Compound, Symmetry, Case, Functional, Volume [Å³/atom], measured
tetragonal SmBi₂O₄Br, P4/mmm, -, r2SCAN+D4, 17.6, volume = 17.56 Å³/atom (diffraction)
Ba2Bi2O5, P21/c, -, r2SCAN+rVV10, 18.3, -
monoclinic Y₂NiZn, P2₁/m, -, r²SCAN, 21.6, -
tetragonal ordered Mg₀.₇₅Cd₀.₂₅Ga₂SnN₄, I4̄m2, -, r2SCANh, 12.7, -
Gd2ReO5, P4/n, -, r²SCAN, 13.1, volume = 13.13 Å³/atom (diffraction)
empressite (AgTe), -, -, r2SCAN+rVV10, 25.9, volume = 25.74 Å³/atom (diffraction)
tetragonal ordered Hg₀.₅Zn₀.₅Se, P4̄m2, -, r2SCAN+rVV10, 25.5, -
Zr4AsTe5, C2/m, -, r²SCAN, 27.8, -
cubic double perovskite Sr₂CrTaO₆, -, -, r2SCAN+U, 12.3, -
orthorhombic Ba₅In₂Sb₆, Pbam, -, r2SCAN+rVV10, 38.0, -
MgZn3S4, P-43m, -, r2SCAN+rVV10, 20.1, -
LaCu2Sn2, P4/nmm, -, r²SCAN, 21.5, volume = 20.94 Å³/atom (diffraction)
rhombohedral W₃Mn₂₀C₆, R3̄m, -, r²SCAN, 10.8, -
orthorhombic Cu₃AsS₄, Pmn2₁, -, r²SCAN, 18.1, volume = 18.37 Å³/atom (diffraction)
tetragonal Cr₄₇Ge₁₆, P4̄m2, spin-unpolarized, r²SCAN, 11.9, -
KIn4, I4/mmm, -, r2SCAN+rVV10, 29.3, -